DFT results

revPBE gives a sheet of CoCl2 a largest spin moment on one atom of 2.541 μB.
PBE+U gives GdFe4Al (P6/mmm) a largest spin moment on one atom of 7.070 μB.
PBE gives hexagonal C2 Co3 Mg1 (P6422) a largest spin moment on one atom of 0.000 μB.
PBE gives orthorhombic C1 Ca1 Co10 Ga3 (Fmm2) a largest spin moment on one atom of 1.750 μB.
PBE gives hexagonal Hf9 P1 V3 W1 (P63/mmc) a largest spin moment on one atom of 0.000 μB.
PBE+U predicts that Tl2MnI6O18 (R-3) has a largest spin moment on one atom of 3.150 μB.
r2SCAN predicts that hexagonal Ba4 F14 Mn3 (P-62m) has a largest spin moment on one atom of 4.610 μB.
PBE+U gives CuCo7V4O16 (Pmm2) a largest spin moment on one atom of 2.860 μB.
LAK predicts that a nanosheet of Br3 V1 (biaxial in-plane strain ε = +0.5%) has a largest spin moment on one atom of 1.883 μB.
r2SCAN gives Rb2Bi2Mn2O7 (P-3m1) a largest spin moment on one atom of 3.730 μB.
PBE predicts that BiMnO3 (R3) (remark: not the ground state) has a largest spin moment on one atom of 4.573 μB. Experiment gives BiMnO3 (monoclinic perovskite, C2) an ordered moment of 3.2 μB (for Mn, 20 K, neutron powder diffraction).
PBE predicts that tetragonal As10 Ba4 Fe10 K1 (I4/m) has a largest spin moment on one atom of 1.610 μB. As measured, Ba0.8K0.2Fe2As2 (alloy, Fmmm) has an ordered moment of 0.652 μB (for Fe, 1.7 K, neutron powder diffraction).
PBE+U gives tetragonal Ag2 Ge1 O5 V1 (P4/nmm) a largest spin moment on one atom of 1.070 μB.
r2SCAN gives triclinic B2 Fe1 O6 Sn1 (P-1) a largest spin moment on one atom of 3.680 μB.
r2SCAN predicts that tetragonal Cs1 F7 K2 Ni2 (I4/mmm) has a largest spin moment on one atom of 1.740 μB.
PBE+U predicts that monoclinic Li2 Mn1 O7 Ti2 (P21/m) has a largest spin moment on one atom of 3.040 μB.
r2SCAN predicts that K2NiF4-type K2MnF4 (+1% (001) biaxial strain) has a largest spin moment on one atom of 4.168 μB. Measurements on unstrained K2MnF4 (K2NiF4 type, I4/mmm) find an ordered moment of 4.54 μB (single crystal, for Mn, 4.2 K, neutron scattering).
r2SCAN gives filled skutterudite LaFe4Sb12 a largest spin moment on one atom of 0.551 μB.
PBEsol gives tetragonal Ba1 Eu1 O6 Ti2 (P4/mmm) a largest spin moment on one atom of 6.451 μB.
LDA predicts that rhombohedral Mo1 O6 Ta1 V2 (R3) has a largest spin moment on one atom of 1.509 μB.
LDA predicts that rhombohedral ordered MnZr0.5Ti0.5O3 (R3) (+1.5% biaxial strain in (0001), no Poisson relaxation) has a largest spin moment on one atom of 4.242 μB, an energy relative to the unstrained cell of 6.265 meV/atom and a mean in-plane stress, positive in tension of 6.544 GPa.
PBE predicts that La8MnGa3 (P63mc) has a largest spin moment on one atom of 0.000 μB.
r2SCAN predicts that tetragonal Co2 F8 Lu1 Na1 (I422) has a largest spin moment on one atom of 2.770 μB.
LDA predicts that tetragonal Ca1 S3 V1 (P4mm) (FM ordering) has a largest spin moment on one atom of 1.174 μB.